DFT results

With r²SCAN+D3(BJ), we obtain for La₂AuCu (space group Pmc2₁) a volume of 25.8 Å³/atom.

Calculations on C₆H₄N₂O₄ (space group P2₁/c) (at 3 GPa) with r²SCAN+D3(BJ) yield a volume of 8.9 Å³/atom. In experiments on C6H4N2O4 (P21/c) at ambient pressure, the volume is 10.42 Å³/atom (diffraction).

With HISS, we obtain for Mg₄PdCu₂ (space group R3̄m) a volume of 17.7 Å³/atom.

Calculations on V₆O (space group P3̄1m) with PET-OMat-S (machine-learned potential) yield a volume of 15.8 Å³/atom.

Calculations on VNi3Se4 (space group P-42m) (+1% biaxial strain in the (001) plane) with HSEsol yield a volume of 18.2 Å³/atom.

With GGA-PBEsol, we obtain for Ca₃MgGe₄O₁₂ (space group Pm) a volume of 10.2 Å³/atom.

Calculations on TiAg (space group P4/mmm) with SG4 yield a volume of 16.3 Å³/atom. As measured, it has a volume of 17.17 Å³/atom (diffraction).

With HSE, we obtain for Sr₂AgAl (space group P2₁/m) a volume of 33.6 Å³/atom.

With MACE-MPA-0+D3(BJ) (machine-learned potential), we obtain for R-Nb₂O₅ (+2% biaxial strain in the (010) plane) a volume of 14.8 Å³/atom. In experiments on unstrained Nb2O5 (C2/m), the volume is 14.64 Å³/atom (diffraction).

Calculations on Rb₃KZn₂Pb₂ (space group Pm) (-2.25% biaxial strain in the (001) plane) with r²SCAN yield a volume of 39.0 Å³/atom.

Calculations on Hf2VNiSi4 (space group Pmm2) with GGA-PBEsol yield a volume of 14.5 Å³/atom.

With HSE, we obtain for Ca5In4Sn (space group P4/mmm) a volume of 28.7 Å³/atom.

With r²SCAN, we obtain for NaAlS₂ (space group P3̄m1) a volume of 18.0 Å³/atom.

Calculations on D019 Ti₃In (+0.5% biaxial strain in the (0001) plane) with SOGGA11 yield a volume of 19.2 Å³/atom.

With r²SCAN+rVV10, we obtain for PbSnO₃ (space group C2/m) (+0.75% biaxial strain in the (001) plane) a volume of 15.4 Å³/atom. As measured, unstrained PbSnO3 (Fd-3m) has a volume of 15.39 Å³/atom (diffraction).

Calculations on Zn8S3O2SeTe2 (space group Pmm2) with GGA-PBEsol yield a volume of 19.5 Å³/atom.

Calculations on C7H7N5O2S (space group P-1) (at 6 GPa) with rVV10 yield a volume of 8.5 Å³/atom. Experiment gives C7H7N5O2S (P-1) at ambient pressure a volume of 10.99 Å³/atom (296 K, diffraction).

Calculations on Sn₃CdS₄ (space group P4̄3m) with r²SCAN+rVV10 yield a volume of 31.4 Å³/atom.

Calculations on CuSiF₆ (space group P1̄) with HSE yield a volume of 11.6 Å³/atom.

Calculations on LiBi₃O₈ (space group C2/m) with GGA-PBEsol yield a volume of 13.8 Å³/atom.

With HSE, we obtain for Ba₄RuAu (space group C2/m) a volume of 45.5 Å³/atom.

Calculations on KCu₄S₃ (space group P4/mmm) (-2% biaxial strain in the (001) plane) with GGA-PBEsol yield a volume of 16.4 Å³/atom.

Calculations on Fe₂WCSn (space group P4/mmm) (+1% biaxial strain in the (001) plane) with LDA yield a volume of 12.4 Å³/atom.

Calculations on MgLaAgGa₂ (space group I4̄m2) with optB88-vdW yield a volume of 22.1 Å³/atom.